First-principles data

crystal; symmetry; case; method; remark; result; measured
Sr2C3; C2/m, No. 12; -; the learned potential PET-MAD, at its own relaxed structure and not DFT's; -; "volume after relaxation with a machine learning potential 17.24 Å^3/atom; MLIP formation energy (MLIP-relaxed structures) -0.174 eV/atom; MLIP energy above competing phases (MLIP-relaxed structures) 11 meV/atom"; -
YIn3O3; P-3m1, No. 164; spin polarisation off; r2SCAN; -; theoretical electronic band gap 0.00 eV; -
LiMn2F9; P321, No. 150; -; r2SCAN; -; compression modulus 28 GPa; -
(110) La2CuIn surface; Fm-3m, No. 225; -; PBEsol; -; work function φ 3.08 eV; -
MnV11N6H2; Cm, No. 8; -; r2SCAN; -; V/N 9.4 Å^3/atom; -
Bi2FeTe5; C2/m, No. 12; -; r2SCAN+rVV10; -; "maximum local magnetic moment 3.20 μB; μ_0M 0.00 T; Fermi-level spin polarization magnitude 0.00 %; energy of the lowest non-ferromagnetic order relative to the ferromagnetic state -170 meV per magnetic atom"; -
FeTiSnO6; P-421m; -; r2SCAN+U+rVV10; the magnetic order is undecided; net magnetization 0.00 μB/atom; -
Na2B6Se3; R-3c, No. 167; -; HSE06; -; theoretical electronic band gap 2.37 eV; -
CoNiGe; P6_3/mmc, No. 194; -; r2SCAN; -; formation energy -0.13 eV/atom; -
VMo3S8; P-6m2; -; r2SCAN; -; compression modulus 41 GPa; -
MnIr4Ga; P-3m1, No. 164; -; LDA; -; spin-spiral wavenumber q (generalised Bloch theorem) 882 ° per nm; -
Co2MnSiO6; R3; -; r2SCAN+U; -; V/N 9.3 Å^3/atom; -
Mg3Si2S6; P-31c, No. 163; -; r2SCAN+rVV10; -; theoretical electronic band gap 3.25 eV; -
LaNbV2Se5; Cmcm, No. 63; -; r2SCAN+rVV10; -; theoretical electronic band gap 0.06 eV; -
Ba2NiGe2P5; P4/nmm, No. 129; -; r2SCAN; -; "mass density 4.77 g/cm3; energy relative to the most stable decomposition products 367 meV/atom; cohesive energy per atom 3.70 eV/atom; Fermi-level density of states 0.50 per eV per atom"; -
ZnRu2O5; C2/c; -; r2SCAN; -; formation energy -1.15 eV/atom; -
Mn3FeAl4; P4/mmm, No. 123; -; r2SCAN; -; V/N 13.6 Å^3/atom; -
La2NiAl7; I4_1md, No. 109; -; r2SCAN; -; "mass density 4.33 g/cm3; energy relative to the most stable decomposition products 13 meV/atom; cohesive energy per atom 4.30 eV/atom; Fermi-level density of states 0.21 per eV per atom"; -
Lu2MgZrN4; I4/mmm, No. 139; -; r2SCAN; -; theoretical smallest direct gap 0.53 eV; -
α-P3N5; C2/c, No. 15; -; r2SCAN; -; compression modulus 153 GPa; P3N5 (Imm2): bulk modulus = 116 GPa (powder, synchrotron XRD in a diamond anvil cell to 32.6 GPa)
Cu2FeF6; P-1, No. 2; -; r2SCAN+U; -; "maximum local magnetic moment 3.56 μB; μ_0M 0.00 T; energy of the lowest non-ferromagnetic order relative to the ferromagnetic state -14 meV per magnetic atom"; -
CdCoS2; R3m, No. 160; -; r2SCAN; -; compression modulus 65 GPa; -
Au2InSn2Si3; P-3m1; -; r2SCAN; -; "mass density 7.44 g/cm3; energy relative to the most stable decomposition products 116 meV/atom; cohesive energy per atom 3.72 eV/atom; Fermi-level density of states 0.29 per eV per atom"; -
ErFeZn2; R3m, No. 160; -; r2SCAN; 4f moments left out; "maximum local magnetic moment 2.58 μB; μ_0M 0.00 T; Fermi-level spin polarization magnitude 0.00 %; energy of the lowest non-ferromagnetic order relative to the ferromagnetic state -7 meV per magnetic atom"; -
BiRuO5; P-1, No. 2; -; r2SCAN+rVV10; -; V/N 13.5 Å^3/atom; -
NiBSb2; C2/m, No. 12; spin polarisation off; r2SCAN+rVV10; -; "mass density 7.18 g/cm3; cohesive energy per atom 4.27 eV/atom; Fermi-level density of states 0.404 per eV per atom"; -
AlO(OH); Pca2_1, No. 29; -; r2SCAN; -; "mass density 3.54 g/cm3; energy relative to the most stable decomposition products 30 meV/atom; cohesive energy per atom 5.37 eV/atom"; AlO(OH) (diaspore, Pnma): density = 3.378 g/cm³ (X-ray)
ZnSiO3 ilmenite; -; -; HSE06; -; "theoretical smallest direct gap 6.15 eV; mass density 5.24 g/cm3; energy relative to the most stable decomposition products 142 meV/atom"; density = 5.253 g/cm³ (ilmenite, X-ray density, powder X-ray diffraction)
ClF5; Pnma; -; HSE06; -; theoretical smallest direct gap 5.61 eV; -
W7Si3; P4/nmm, No. 129; -; r2SCAN; -; net magnetization 0.00 μB/atom; -
SrMo2SnAs6; P-1, No. 2; -; r2SCAN; -; formation energy -0.40 eV/atom; -
Cr4S5; Cmcm, No. 63; -; r2SCAN; -; "mass density 4.06 g/cm3; energy relative to the most stable decomposition products 51 meV/atom; cohesive energy per atom 4.13 eV/atom; Fermi-level density of states 0.34 per eV per atom"; -